{"formula": "InGa2AlP4 (indium gallium aluminum phosphide)", "sg": "I-4", "xc": "DFT (PBEsol)", "formation energy per atom [eV atom⁻¹]": -0.39}
{"formula": "HfTaPdSb3 (hafnium tantalum palladium antimonide)", "sg": "I212121", "xc": "vdW-DF2", "formation energy per atom [eV atom⁻¹]": -0.09}
{"formula": "Mg2HgO3 (magnesium mercury oxide)", "sg": "P-6m2", "xc": "AM05", "remark": "doubtful: it includes the strain energy of another functional's geometry", "formation energy per atom [eV atom⁻¹]": -1.63}
{"formula": "In4PBiSb2", "sg": "R3m", "xc": "LAK", "remark": "doubtful: it includes the strain energy of another functional's geometry", "formation energy per atom [eV atom⁻¹]": -0.25}
{"formula": "TiTaGe2 (titanium tantalum germanide)", "sg": "Pmmm", "xc": "DFT (PBEsol)", "formation energy per atom [eV atom⁻¹]": -0.34}
{"formula": "Hg2SeTe", "sg": "Pmc21", "xc": "PET-OMat-S (machine-learned potential)", "formation energy per atom [eV atom⁻¹]": -0.17}
{"formula": "Y2Ir2Cu intermetallic", "sg": "Immm", "xc": "MACE-MPA-0 (machine-learned potential)", "formation energy per atom [eV atom⁻¹]": -0.67}
{"formula": "CoRhF6", "sg": "R-3", "xc": "r2SCAN-L", "remark": "doubtful: it includes the strain energy of another functional's geometry", "formation energy per atom [eV atom⁻¹]": -1.84}
{"formula": "Ag2Cu3Ge", "sg": "R-3m", "xc": "DFT-LDA", "formation energy per atom [eV atom⁻¹]": 0.00}
{"formula": "InAlGa2N3As", "sg": "Pm", "xc": "r2SCAN meta-GGA", "formation energy per atom [eV atom⁻¹]": -0.46}
{"formula": "KrH2", "sg": "P42/mnm", "xc": "r2SCAN+rVV10", "formation energy per atom [eV atom⁻¹]": 0.02}
{"formula": "Pd3PtAu2In6 intermetallic", "sg": "Immm", "xc": "PET-OMat-S (machine-learned potential)", "formation energy per atom [eV atom⁻¹]": -0.35}
{"formula": "Cu2GeS3", "sg": "P31m", "xc": "PET-MAD-S 1.6 (machine-learned potential)", "formation energy per atom [eV atom⁻¹]": -0.34, "experiment": "Cu2GeS3 (Cc): formation enthalpy -0.369 eV per atom (by electromotive force measurements)"}
{"formula": "GaAlP2 (gallium aluminum phosphide)", "sg": "Pmm2", "xc": "PET-MAD-S 1.6 (machine-learned potential)", "formation energy per atom [eV atom⁻¹]": -0.63}
{"formula": "Sc2In3Ga3N8 (scandium indium gallium nitride)", "sg": "P3m1", "xc": "DFT-LDA", "remark": "doubtful: it includes the strain energy of another functional's geometry", "formation energy per atom [eV atom⁻¹]": -0.77}
{"formula": "Ti2S3Te", "sg": "P3m1", "xc": "rVV10", "formation energy per atom [eV atom⁻¹]": -1.25}
{"formula": "Ga3Al2N4As", "sg": "R3m", "xc": "r2SCAN meta-GGA", "formation energy per atom [eV atom⁻¹]": -0.77}
{"formula": "NaInS2 (sodium indium sulfide)", "sg": "C2", "xc": "PET-MAD-S 1.6 (machine-learned potential)", "formation energy per atom [eV atom⁻¹]": -1.07}
{"formula": "BaHfAs2 (barium hafnium arsenide)", "sg": "R-3m", "xc": "DFT (PBEsol)", "formation energy per atom [eV atom⁻¹]": -1.08}
{"formula": "AgBTeSe", "sg": "I212121", "xc": "SevenNet-l3i5 (machine-learned potential)", "formation energy per atom [eV atom⁻¹]": 0.04}
{"formula": "Cu2MnZrO4 (copper manganese zirconium oxide)", "sg": "Amm2", "xc": "HSE06 hybrid DFT", "formation energy per atom [eV atom⁻¹]": -1.78}
{"formula": "Be3Zn5S7Se", "sg": "P3m1", "xc": "DFT (PBEsol)", "formation energy per atom [eV atom⁻¹]": -0.86}
{"formula": "BaScZn2Ge2 (barium scandium zinc germanide)", "sg": "P-3m1", "xc": "DFT (PBEsol)", "formation energy per atom [eV atom⁻¹]": -0.55}
{"formula": "NaLiAl2Te4 (sodium lithium aluminum telluride)", "sg": "I-4", "xc": "HSE06 hybrid DFT", "formation energy per atom [eV atom⁻¹]": -0.83}
{"formula": "ScAgCd2 intermetallic", "sg": "Fm-3m", "xc": "DFT-LDA", "formation energy per atom [eV atom⁻¹]": -0.28}
{"formula": "Sb2SO6", "sg": "C2/c", "xc": "MACE-MPA-0+D3(BJ) (machine-learned potential)", "formation energy per atom [eV atom⁻¹]": -1.57}
{"formula": "HfTiPdCu intermetallic", "sg": "P4mm", "xc": "mBEEF", "formation energy per atom [eV atom⁻¹]": -0.43}
{"formula": "Mg2InRu3Ir3Sn3", "sg": "Imm2", "xc": "HSE06 hybrid DFT", "formation energy per atom [eV atom⁻¹]": -0.41}
{"formula": "ZrTa2TiSi2 (zirconium tantalum titanium silicide)", "sg": "Cm", "xc": "mBEEF", "remark": "doubtful: it includes the strain energy of another functional's geometry", "formation energy per atom [eV atom⁻¹]": -0.57}
{"formula": "ζ-V4C3", "xc": "DFT (PBEsol)", "formation energy per atom [eV atom⁻¹]": -0.57}
{"formula": "BaAlInO4 (barium aluminum indium oxide)", "sg": "P63", "xc": "MACE-MPA-0 (machine-learned potential)", "formation energy per atom [eV atom⁻¹]": -2.54}
{"formula": "GaAl3P3As", "sg": "Pmm2", "xc": "BEEF-vdW", "formation energy per atom [eV atom⁻¹]": -0.55}